r2SCAN run on Y5ScRu6 [Immm] finished: interband contribution to ε2 at 0.5 eV = 33, interband contribution to ε2 at 0.75 eV = 12, interband contribution to ε2 at 1 eV = 5.9, interband contribution to ε2 at 1.25 eV = 7.9, interband contribution to ε2 at 1.5 eV = 8.3, interband contribution to ε2 at 2 eV = 11
r2SCAN+U run on SrNi₂P₂O₈ [R3̄] finished: mean atomic volume = 11.2 A^3/atom [experiment: SrNi2P2O8 (P-1): volume = 11.50 Å³/atom (diffraction)]
r2SCAN+U run on Fe₇MnSr₇BaO₂₄ [R3m] finished: NN Fe–O separation = 1.90 Å, NN Mn–O separation = 1.91 Å, NN Sr–O separation = 2.68 Å, NN Ba–O separation = 2.77 Å
r2SCAN run on LaPd2Au2Zn [Cmmm] finished: modulus of rigidity = 38.3 GPa, Young's modulus E = 104 GPa, lateral contraction ratio ν = 0.36, calculated density = 11.7 g/cm³, bulk modulus under hydrostatic loading = 124 GPa, universal anisotropy = 1.1